PET-MAD-S 1.6 (machine-learned potential) predicts that AuInS₂ (P3m1, no. 156) has an average volume per atom of 24.5 A^3/atom.

PBE predicts that CuAlTi2O6 (P4/mmm) has an average volume per atom of 11.1 A^3/atom.

MACE-MPA-0 (machine-learned potential) gives zirconium orthosilicate (Pmmm, no. 47) (at a pressure of 5 GPa) an average volume per atom of 10.6 A^3/atom. Experiment gives ZrSiO4 (I41/amd) at ambient pressure a volume of 10.90 Å³/atom (diffraction).

PBEsol predicts that VMo₃N₄ (P3̄m1, no. 164) (biaxially strained by -1% in the (0001) plane) has an average volume per atom of 9.4 A^3/atom.

PBE+D3(BJ) predicts that VWS2Se2 (P3m1) has an average volume per atom of 18.2 A^3/atom.

SevenNet-l3i5 (machine-learned potential) gives Ge₂Bi₂Te₅ (Cm, no. 8) an average volume per atom of 33.7 A^3/atom.

Tersoff (force field) predicts that C₅Si₇ (P3m1, no. 156) has an average volume per atom of 11.6 A^3/atom.

PET-OMat-S (machine-learned potential) gives FePt₃Ni₂ (Pmmm, no. 47) (biaxially strained by +0.5% in the (001) plane) an average volume per atom of 13.6 A^3/atom.